Computed values

According to r²SCAN, Fe1 Ir2 V1 [No. 47] (remark: doubtful) has a magnetic moment of 0.70 μB per atom.

At the r²SCAN level, ordered TiIn₀.₅Al₀.₅ [No. 123] shows a formation energy of -0.36 eV per atom.

According to r²SCAN, Mg1 S1 Se2 Zn2 [No. 36] has a computed smallest direct gap of 2.696 eV.

According to HSE, CaCdPH [P63mc] (+2% biaxial strain in the (0001) plane) (remark: doubtful) has an electron effective mass of 0.46 electron masses.

According to r²SCAN+D3(BJ), dimorphite (tetraarsenic trisulfide) [No. 62] has a volume of 26.4 Å³ per atom. Experimentally, it has a volume of 26.08 Å³/atom (diffraction).

At the MACE-MPA-0 (machine-learned potential) level, Be3 S3 Te1 Zn1 [No. 6] shows a shear modulus (Hill average) of 32.80 GPa, a Young's modulus (Hill average) of 83.35 GPa, a Poisson's ratio (Hill average) of 0.271, a longitudinal speed of sound in a polycrystal of 5.350 km/s, a transverse speed of sound in a polycrystal of 3.001 km/s and an elastic Debye temperature of 379.3 K.

According to SevenNet-0 (machine-learned potential), As2 Bi3 Ga3 In2 [No. 44] ((001) biaxial strain, ε = +0.75%) has an energy relative to the unstrained cell of 0.457 meV/atom and a mean in-plane stress, positive in tension of 0.307 GPa.

According to r²SCAN, Al4 As4 B3 Sb3 [No. 160] has a formation energy of -0.04 eV per atom.

According to HSE, CsNaOsO4 [I-4] has a computed band gap of 2.40 eV.

At the DFT-LDA level, Ga4Al3PAs6 [R3m] (remark: doubtful: it includes the strain energy of another functional's geometry) shows a formation energy of -0.41 eV per atom.

At the rVV10 level, C₄H₁₀O [No. 1] (remark: doubtful) shows a lattice constant b of 5.443 Å and a lattice constant c of 8.720 Å. Experiment gives it a = 5.101, b = 5.531, c = 9.032 Å (110 K, powder X-ray diffraction, on the paper's own axes).

According to r²SCAN+rVV10, ordered KZr₀.₅Ti₀.₅O₃ [No. 8] (+0.8% [100] uniaxial strain) has an energy relative to the unstrained cell of 0.278 meV/atom and a uniaxial stress, positive in tension of 0.838 GPa.

According to HSE, Pt3 V2 [No. 63] (at the lattice parameters of V₂Ni₃) has a computed band gap of 0.00 eV.

According to EAM (force field), Fe2 Ni3 Pd3 [No. 47] ((001) biaxial strain, ε = -2%) has an energy relative to the unstrained cell of 4.642 meV/atom and a mean in-plane stress, positive in tension of -3.123 GPa.

At the r²SCAN+rVV10 level, As2 O2 Pt1 [No. 166] shows a volume of 16.3 Å³ per atom.

According to OFR2, Nb1 Si2 Ti3 [No. 63] (remark: doubtful: it includes the strain energy of another functional's geometry) has an energy relative to the Fmm2 order of 0.202 meV/atom.